First-principles data

Compound	Space group	System	experiment	Theory	Remark	Result
Cs3RbClI3	R-3m	-1% biaxial strain in the (10-10) plane	-	DFT (PBEsol)	-	calculated band gap 3.7 eV
CsKPb2Cl6	P4/mmm	-	-	DFT (PBEsol)	-	volume 35 Å³ per atom
rhombohedral HgPbSe2	#166	-	-	DFT (PBE)	-	volume 27 Å³ per atom
AgMnAsS3	Cc	-	-	MACE-MPA-0 (machine-learned potential)	not the ground state	E_f -0.3 eV per atom
quartz (SiO2)	#154	biaxial ε_∥ = -3%, (0001) plane	unstrained SiO2 (P3221): volume 12.56 Å³/atom (298 K, diffraction)	revTPSS	-	volume 12 Å³ per atom
monoclinic Ni2PtTiSi4	#6	biaxial ε_∥ = -0.8%, (001) plane	-	DFT (PBE)	-	volume 14 Å³ per atom
orthorhombic ordered In0.5Al0.5N	#31	under an applied pressure of 6 GPa	In0.5Al0.5N (alloy, wurtzite, P63mc): optical gap 2.56 eV (film, sputtered on sapphire, degenerate n-type 10^20-10^21 cm-3, Burstein-Moss shifted)	GW (G₀W₀@PBE)	-	calculated minimum vertical band gap 1.988 eV
Cu3Au-type Pt3Mn	-	-	ordered moment 3.6 μB (Cu3Au type, for Mn, 77 K, atomically ordered)	DFT (PBE)	-	near-Fermi-level density of states (DOS, window half-width ≈ 0.2 eV) 0.802 states/eV per atom; average Fermi velocity 3.964 10⁵ m/s; spin polarisation near the Fermi level 22.36 %; elastic constant C12 174.0 GPa; elastic constant C44 111.1 GPa; maximum atom-resolved spin moment 3.773 μ_B
Hf2Ti2CrN5	I4mm	-	-	r2SCAN meta-GGA	-	near-Fermi-level density of states (DOS, window half-width ≈ 0.2 eV) 0.467 states/eV per atom; spin polarisation near the Fermi level -3.71 %; maximum atom-resolved spin moment 0.393 μ_B
trigonal ordered Mg0.5Zn0.5O	#156	biaxial ε_∥ = +1.5%, (0001) plane	-	DFT (PBE)	-	out-of-plane strain normal to (0001) -1.637 %
tetragonal AlB3N4	#115	biaxial ε_∥ = -3%, (110) plane	-	GFN1-xTB (tight binding)	-	directionally averaged hole effective mass (harmonic mean) 1.324 mₑ; strain energy per atom 23.73 meV per atom; average in-plane stress (tensile positive) -18.42 GPa
quartz-type GeO2	-	-	C44 38.6 GPa (single crystal, Brillouin scattering), longitudinal speed of sound 4.1 km/s (α-quartz, polycrystal), transverse speed of sound 2.55 km/s (α-quartz, polycrystal); GeO2 (amorphous, vitreous): Poisson's ratio 0.197 (298 K); GeO2 (tetragonal, P42/mnm): Debye temperature 870 K	PET-OMat-S (machine-learned potential)	-	elastic constant C44 34.72 GPa; Poisson's ratio (Hill) 0.205; polycrystalline longitudinal sound velocity 4.299 km s⁻¹; S-wave velocity of the polycrystalline material 2.617 km s⁻¹; elastic Debye temperature θ_D 353.9 K
TaMnFe	Amm2	-3% uniaxial strain along [100]	-	DFT (PBEsol)	-	distance from Mn to its farthest first-shell neighbor 2.463 angstrom; mean strain normal to the load axis 0.915 %
tetragonal Al4CuRh	#97	uniaxial strain ∥ [001]: -1%	-	PET-OMAD-S (machine-learned potential)	-	volume 15 Å³ per atom
monoclinic Sn3MgO4	#8	-	-	rev-vdW-DF2	-	directionally averaged hole effective mass (harmonic mean) 2.163 mₑ
triclinic MgH2MoO5	#2	uniaxial strain ∥ [001]: +2%	-	PBE0@PBE	-	calculated minimum vertical band gap 6.673 eV
monoclinic Hf3CN2	#12	C2/m atomic arrangement with 39% mixed pairs	-	PET-OMAD-S (machine-learned potential)	-	E_f -1.7 eV per atom
NbW4	Fmmm	-3% uniaxial strain along [010]	-	PET-OMat-S (machine-learned potential)	-	strain energy per atom 14.31 meV per atom; σ_uniaxial (tensile > 0) -9.356 GPa
Cs3MgNi2F9	P63/mmc	-	-	PBE+U	-	a-axis length 6.112 angstrom; unit-cell parameter c 14.74 angstrom
cubic SnPbO3	#221	using the PbTiO3 cell parameters	unstrained SnPbO3 (Fd-3m): band gap 2.8 eV (powder, UV-vis diffuse reflectance)	DFT (PBE)	-	calculated minimum vertical band gap 3.041 eV
Ti3W3Ru7	R3m	+2.4% biaxial strain in the (0001) plane	-	PET-OMat-S (machine-learned potential)	-	volume 16 Å³ per atom
rhombohedral CuSbSe2	#160	-	-	SevenNet-0 (machine-learned potential)	-	volume 27 Å³ per atom
trigonal Ge3C	#156	biaxial ε_∥ = +2.4%, (10-10) plane	-	RPBE	-	near-Fermi-level density of states (DOS, window half-width ≈ 0.2 eV) 0.154 states/eV per atom
GaP	-	-	density 4130 kg/m³ (cubic -43m), a = 5.451 Å (cubic, 300 K)	DFT (PBE)	-	density 3.997 g/cm^3; average nearest-neighbor distance 2.386 angstrom; a-axis length 5.511 angstrom; average Ga-site bond length (4 nearest neighbors) 2.386 angstrom
AlB2-type VB2	P6/mmm	-	Young's modulus 510 GPa	r2SCAN meta-GGA	-	near-Fermi-level density of states (DOS, window half-width ≈ 0.2 eV) 0.383 states/eV per atom; average Fermi velocity 5.094 10⁵ m/s; VRH shear modulus G 256.5 GPa; polycrystalline Young's modulus (Hill) 596.8 GPa; elastic constant C11 720.0 GPa; elastic constant C12 122.2 GPa
InBN2	P3m1	-	-	DFT (PBEsol)	doubtful	static dielectric constant ε_0 24
rhombohedral ordered Mg0.5Hg0.5S	#160	under uniaxial strain of -2.4% in the [11-20] direction, other dimensions fixed	-	PET-MAD-S 1.6 (machine-learned potential)	-	wavenumber of the lowest-lying optical phonon at the Brillouin zone centre (negative if imaginary) 43.95 cm^-1
orthorhombic CoSi	#62	-	-	r2SCAN meta-GGA	-	near-Fermi-level density of states (DOS, window half-width ≈ 0.2 eV) 0.500 states/eV per atom
rock-salt AgBr	Fm-3m	-1% biaxial strain in the (111) plane	-	PW91	-	wavenumber of the lowest-lying optical phonon at the Brillouin zone centre (negative if imaginary) 72.25 cm^-1
BaCaNI	Pmm2	-	-	PET-OMat-S (machine-learned potential)	-	volume 35 Å³ per atom
tetragonal Zn2Na2O3	#96	biaxial ε_∥ = +1%, (100) plane	-	DFT (PBEsol)	-	directionally averaged hole effective mass (harmonic mean) 0.871 mₑ; strain energy per atom 0.779 meV per atom; average in-plane stress (tensile positive) 1.116 GPa
tetragonal SrMnAsBi	#139	-	-	r2SCAN meta-GGA	-	maximum atom-resolved spin moment 3.986 μ_B